Simulation summary

Formula & Space group & System & Functional & Remark & Result & measured \\
\hline
YRu2Si2 & I4/mmm & - & PBEsol & - & formation enthalpy -0.93 eV/atom & - \\
BiPdTe & P3m1 & - & anisotropic Eliashberg theory in PBEsol & - & anisotropic Eliashberg Tc 2.3 K & BiPdTe (cobaltite type, P213): superconducting temperature = 1.2 K (approximate) \\
LaPd2Al2 & P4/nmm & - & r2SCAN & - & magnetization M 0.00 μB per atom & - \\
gamma-TiAl & - & - & PBEsol & - & resistivity anisotropy ρ_max/ρ_min 1.80; electrical resistivity due to phonon scattering at room temperature along the least resistive direction 16.43 uOhm cm; electrical resistivity of a square nanowire 8 nm wide at room temperature 24.3 uOhm cm; phonon-limited resistivity–density product at room temperature 74.7 μΩ cm g/cm³ & - \\
NaTl2Bi & Fm-3m & - & r²SCAN, for the best-conducting or the mean polarisation & above a zero of ε1 at 0.16 eV that is too damped to count & energy ħω_pl of the lowest plasma resonance (highest-conductivity or mean polarisation) 10.85 eV & - \\
Ca2MgN2 & Cmc21 & - & r2SCAN & - & maximum thickness-extensional electromechanical coupling coefficient k_t² 2.0 %; maximum longitudinal piezoelectric strain coefficient d 6.7 pC/N; piezoelectric coefficient e33 along the direction of its maximum 0.63 C m⁻²; peak longitudinal piezo voltage constant g 46.3 mV m/N; hydrostatic piezoelectric strain constant 2.1 pC/N; orientation-optimized shear piezoelectric coefficient 7.5 pC/N & - \\
LiCo2P2 & I4/mmm & - & r2SCAN & - & formation enthalpy -0.62 eV/atom & - \\
Na2CaCdSb2 & Pmc21 & - & r2SCAN & - & V/N 27.6 Å^3/atom & - \\
SnSb2Se5 & C2/m & - & HSE06+D3 & - & calculated band gap Eg 1.03 eV & - \\
Cd12Si23C23 & P3m1 & wavelength: 450, thickness: 10 & PBEsol & - & smallest principal plasma frequency ħω_p 0.00 eV; second-highest principal plasma energy divided by the highest 1; reflectivity at 450 nm 33 %; −ε1/ε2 at 450 nm 0.30; color coordinate L* 81; CIE a* 1 & - \\
Tl2(BH4)Cl & R3m & - & vdW-DF-cx & - & magnetization M 0.00 μB per atom & - \\
B2 NaCl & Pm-3m & - & r²SCAN+rVV10 & - & formation enthalpy -1.99 eV/atom & NaCl (Fm-3m): formation enthalpy = -411.15 kJ/mol (298.15 K) \\
Mg3SnTe & P3m1 & - & r²SCAN+rVV10 & - & volumetric mass density 3.79 g/cm3; E_compound − E_competing phases 121 meV/atom; energy of cohesion 2.73 eV/atom & - \\
Cd2Cl3 & C2/m & - & HSE06 & - & calculated band gap Eg 3.09 eV & - \\
HfHg & P4/nmm & - & PBEsol & - & logarithmic average phonon frequency ω_log 9.2 meV; clean-limit London penetration depth 54 nm; clean-limit coherence length 91 nm; superconducting gap anisotropy on the Fermi surface 45 %; product λ⟨ω²⟩ of EPC constant and mean square phonon frequency 102 meV² & - \\
L12 YAl3 & Pm-3m & - & PBE & - & magnetization M 0.00 μB per atom & - \\
Ni2PtIn5 & R-3m & - & PBEsol & - & logarithmic average phonon frequency ω_log 11.7 meV; product λ⟨ω²⟩ of EPC constant and mean square phonon frequency 49 meV² & - \\
Tl3TaO4 & P63 & - & r²SCAN+rVV10 & - & V/N 20.4 Å^3/atom & - \\
Tl2Ge2Se3 & R-3m & - & r2SCAN & - & volumetric mass density 7.03 g/cm3; E_compound − E_competing phases 132 meV/atom; energy of cohesion 3.04 eV/atom; total DOS at the Fermi energy 0.01 per eV per atom & - \\
BaPtP & P213 & - & PBEsol & - & magnetization M 0.00 μB per atom & - \\
ScFeZnGa4 & P4/mmm & - & r2SCAN & - & energetic preference for ferromagnetism over the lowest-lying alternative ordering -147 meV per magnetic atom & - \\
Cu4CdIn & F-43m & - & r2SCAN & - & V/N 14.5 Å^3/atom & - \\
Cu2Ga2Se3S & C2 & - & DD-RSH-CAM with spin-orbit coupling & - & calculated band gap Eg 2.07 eV & CuGaS0.5Se1.5 (alloy, I-42d): band gap = 1.87 eV (experimental value quoted from Samanta) \\
LaNiGe(10-11) surface & P-6m2 & - & RPBE & - & ΔE_Cl (RPBE) -2.24 eV & - \\